PBEsol predicts that HfTi2N2 in Immm (pressure: 5 GPa) has a lowest optical phonon frequency at Γ (imaginary shown as negative) of 162.2 cm⁻¹.

mBEEF predicts that LaPdCuZn in R3m (-3.6% biaxial (11-20) strain at constant perpendicular cell length) has a N(E) within ~0.2 eV of E_F of 0.519 states/eV per atom and an average Fermi velocity of 5.343 10⁵ m/s.

HSE06 predicts that NiGeO3 in R3c (remark: not the ground state) has a total magnetic moment per atom of 0.40 Bohr magnetons per atom.

MACE-MPA-0 (machine-learned potential) gives FeAlF5 in Immm a V/N of 12.3 Å^3/atom. Experiment gives it a volume of 11.71 Å³/atom (diffraction).

HSE06 gives Y4N2BrCl5 in Cm a theoretical energy band gap of 3.21 eV.

LDA predicts that LaRuGe2 in R-3m (on the lattice of LaNiGe2) has a N(E) within ~0.2 eV of E_F of 0.578 states/eV per atom and an average Fermi velocity of 4.330 10⁵ m/s.

BLYP gives L12 CrPd3 (remark: not the ground state) a V/N of 15.9 Å^3/atom.

PBEsol gives LaZrGe in Fmmm a N(E) within ~0.4 eV of E_F of 1.205 states/eV per atom.